Simulation summary

Al3InPAs3 in Pm; PBEsol; calculated widest DOS gap near the Fermi level EF 1.329 eV; calculated electronic gap between occupied and empty levels 1.329 eV
Mg2SnSe3 in Immm, substitutional Bi impurity at the Sn site (Bi_{Sn}), 1 of 5 replaced; HSE06; calculated widest DOS gap near the Fermi level EF 1.178 eV; calculated electronic gap between occupied and empty levels 0.000 eV
Zr2TiSnN4Cl4 in Fmm2, neutral antisite Ti on the Zr sublattice (Ti_{Zr}), 36-site supercell; HSEsol; calculated widest DOS gap near the Fermi level EF 2.300 eV; calculated electronic gap between occupied and empty levels 2.300 eV
Ga15HgAs16 in I-43m; r²SCAN; calculated widest DOS gap near the Fermi level EF 0.317 eV; calculated electronic gap between occupied and empty levels 0.000 eV
hexagonal Na3Sb in P63/mmc, Sr substituting for Na (11-fold site), 1 in 18; PW91; calculated widest DOS gap near the Fermi level EF 0.322 eV; calculated electronic gap between occupied and empty levels 0.000 eV; vs lab value: Na3Sb (hexagonal, Na3As type, P63/mmc): band gap 1.1 eV (n-type)
CdHgZn2S4 in P3m1; r2SCAN+rVV10; calculated widest DOS gap near the Fermi level EF 1.139 eV; calculated electronic gap between occupied and empty levels 1.139 eV
Y2ScInN4 in I4/mmm, neutral In vacancy, 32-atom cell; HSE03 (remark: doubtful: the moment doesn't fit the electron count, so bands are partly filled on this k-mesh); calculated widest DOS gap near the Fermi level EF 0.280 eV; calculated electronic gap between occupied and empty levels 0.000 eV; total magnetic moment per cell 1.251 μB; largest atomic spin magnetic moment 0.229 μB
W2SeTe3 in P3m1; rev-vdW-DF2; calculated widest DOS gap near the Fermi level EF 0.781 eV; calculated electronic gap between occupied and empty levels 0.781 eV
zinc sulfide in R3m, substitutional P impurity at the S site (P_{S}) (site 1 of 4), 1 of 16 replaced; PBE (remark: doubtful: the moment doesn't fit the electron count, so bands are partly filled on this k-mesh); calculated widest DOS gap near the Fermi level EF 1.674 eV; calculated electronic gap between occupied and empty levels 0.000 eV; vs lab value: undoped ZnS (β, F-43m): band gap 3.6 eV (0 K)
Y2Sc3InN6 in Cm, neutral N self-interstitial (N_{i}), 24-site supercell; r²SCAN; calculated widest DOS gap near the Fermi level EF 0.207 eV; calculated electronic gap between occupied and empty levels 0.000 eV
Ta2O5 in Cmmm, Ti substituting for Ta, 1 in 8; PBE; calculated widest DOS gap near the Fermi level EF 2.228 eV; calculated electronic gap between occupied and empty levels 0.000 eV; vs lab value: undoped Ta2O5 (phase not stated): band gap 4.2 eV (300 K)
MgZn2O3 in P21; B3LYP; calculated widest DOS gap near the Fermi level EF 3.553 eV; calculated electronic gap between occupied and empty levels 3.553 eV; vs lab value: MgZn2O3 (alloy, P63mc): band gap 3.99 eV (film, optical transmission)
HInO2 in Pmn21, substitutional Zr impurity at the In site (Zr_{In}), 1 of 8 replaced; r²SCAN; calculated widest DOS gap near the Fermi level EF 2.514 eV; calculated electronic gap between occupied and empty levels 0.000 eV; vs lab value: HInO2 (Pmn21): optical gap 3.7 eV (at an unstated temperature, by diffuse reflectance, on a powder)
zirconium silicate in C2; HSE06; calculated widest DOS gap near the Fermi level EF 5.590 eV; calculated electronic gap between occupied and empty levels 5.590 eV; vs lab value: ZrSiO4 (phase not stated): band gap 6.5 eV (approximate)
Sn2Si3GeN8 in Pm, neutral N-site vacancy (V_{N}) (site 3 of 8), 28-site supercell; PBEsol+D3(BJ) (remark: doubtful); calculated widest DOS gap near the Fermi level EF 1.062 eV
Sr3Al3Si2TaO14 in P321, neutral O vacancy (next to 1 Al and 1 Ta), 46-atom cell; LDA; calculated widest DOS gap near the Fermi level EF 2.303 eV; calculated electronic gap between occupied and empty levels 1.879 eV